Calculated properties

According to r2SCAN, CaAu2Si in Cmcm has a mass density of 9.19 g/cm³, an E_compound − E_competing phases of 39 meV/atom and a Fermi-level density of states of 0.41 per eV per atom.

At the AMSET without the carriers' screening of phonons (r²SCAN's bands fitted to HSE06's, with spin-orbit coupling) level, BaGa4O7 in C2/c shows a POP share of the total electron scattering rate at 900 K (pure crystal) of 99 %, an n-type power factor anisotropy at 900 K (AMSET, best-axis peak over worst-axis value at the same doping) of 1.0, a peak n-type thermoelectric power factor S²σ at 900 K along the most favorable axis, from AMSET of 1.9 μW/(cm K²), an electrical conductivity σ calculated with AMSET for 10¹⁹ cm⁻³ electron doping at 900 K of 10 S/cm and an AMSET carrier mobility at an n-type doping level of 10¹⁹ cm⁻³ and T = 900 K of 6 cm²/(V s).

At the r2SCAN level, the (111) surface of Nb3Si2 in P4/mbm shows a work function φ of 4.37 eV.

According to Boltzmann equation in r²SCAN, Y2CTe in P63/mmc has a Wigner coherence term as a fraction of the total lattice thermal conductivity at 300 K (r2SCAN, Boltzmann transport) of 3.00 % and a mean relative phonon linewidth at 300 K (r2SCAN) of 2.4 %.

In experiments on Hg2GeSe4 (I-4), the optical gap is 1.17 eV (at an unstated temperature, by diffuse reflectance). According to HSE06, Hg2GeSe4 in I-4 has a theoretical energy band gap of 1.25 eV.

According to r2SCAN, Ni3Pd4 in R-3m has a formation energy of 0.01 eV per atom.

At the r2SCAN level, the GdZnGa (10-13) surface in P63/mmc shows a work function φ of 3.43 eV.

At the HSE06 level, AgZn3InS5 in P1 (temperature: 300) shows a lattice thermal conductivity along the most conductive direction at 300 K from the Boltzmann transport equation with HSE06 of 5.23 W/mK, a mean phonon thermal conductivity κ_ph at 300 K for isotopically pure material (Boltzmann transport, HSE06) of 4.69 W/mK, a HSE06-BTE ratio of four-phonon to total scattering for heat-conducting modes at T = 300 K of 20.6 %, a phonon mean free path at 50% cumulative lattice thermal conductivity at 300 K (BTE, HSE06) of 202.4 nm, an a-axis lattice thermal conductivity at 300 K (BTE, HSE06) of 5.21 W/mK and a HSE06 phonon thermal conductivity in the b direction at 300 K from Boltzmann transport theory of 4.31 W/mK.

According to r2SCAN, TiNb5 in C2/m has a mean atomic volume of 17.9 Å³ per atom.

According to anisotropic Eliashberg theory in PBEsol, ScHf2N3 in P-3m1 has a superconducting transition temperature from anisotropic Eliashberg theory of 2.9 K.

According to r2SCAN, CdBi2 in Pnnm has a net spin moment of 0.00 μ_B/atom.

According to Boltzmann equation in r²SCAN, with P's mass set to 121.8, ordered AlSb0.5P0.5 in I-42d (temperature: 300, mass of: P, mass: 121.8) has a κ_l,avg (300 K, BTE, r2SCAN, mass of one element modified) of 63.99 W/mK, a r2SCAN Boltzmann-transport lattice thermal conductivity κ_l along the best-conducting direction at 300 K after mass substitution on one element of 66.55 W/mK, a smallest principal component of the lattice thermal conductivity tensor at 300 K from the Boltzmann transport equation with r²SCAN and a modified mass for one element of 58.86 W/mK, a lattice thermal conductivity anisotropy κ_max/κ_min at 300 K with one element's mass changed (BTE, r2SCAN) of 1.13, an orientationally averaged lattice thermal conductivity κ_l at 300 K with monoisotopic elements and mass substitution on one species (Peierls–Boltzmann equation, r2SCAN) of 66.64 W/mK and an average frequency-normalised phonon broadening at 300 K from Boltzmann transport in r2SCAN with a modified mass for one element of 0.20 %.

When BaO2 (I4/mmm) is measured, the volume is 16.33 Å³/atom (diffraction). At the r²SCANh level, tetragonal BaO2 in I4/mmm shows a mean atomic volume of 16.5 Å³ per atom.

At the r²SCAN+U level, the FeV3(PO4)6 (11-26) surface in R3 shows a specific surface energy of 0.99 J m⁻².

According to r²SCAN's bands fitted to HSE06's (with spin-orbit coupling), AgIn5Te8 in P-42m has a HSE06+SOC band gap of the bands used of 0.90 eV.

According to r2SCAN, the Ni7Zn2Ga3 (110) surface in Fmmm (NM calculation) has a specific surface energy of 1.58 J m⁻².

Experiment gives Li0.5Fe0.5Cr2O4 (alloy, spinel, F-43m) a saturation moment per atom of 0.0143 μB (0 K). At the r²SCAN+U level, LiFeCr4O8 in F-43m (remark: the magnetic order is undecided) shows a net spin moment of 0.07 μ_B/atom.

According to r2SCAN, the RbAu3Cd5 (100) surface in Cmcm has a specific surface energy of 0.57 J m⁻².

In experiments on SrCaGe (Pnma), the volume is 30.77 Å³/atom (diffraction). According to HSE06, SrCaGe in Pnma has a mean atomic volume of 30.9 Å³ per atom.

According to AMSET (on r²SCAN's bands), Sn3WO6 in C2/c has an electron mobility (μ_e) in the PD of 7.1 cm²/(V s) and a photodiode hole mobility μ_h of 1.1 cm²/(V s).

According to r²SCAN+U with the gap of HSE06, with independent particles, Fe4Ti2O9 in P1 has a k (film, λ = 365 nm) of 0.39 and an optical constant n of the film at a wavelength of 365 nm of 2.81.

According to r2SCAN, Hf6ON in R-3 has a net spin moment of 0.00 μ_B/atom.

At the Meep, on r²SCAN level, B20 CoSi in P213 shows a contrast for dense lines and spaces on the mask of 97.6 % and a mask's best-focus shift between two pitches of 5.6 nm.

At the PBEsol level, Ga2GeTe in I-42d shows a theoretical energy band gap of 0.24 eV.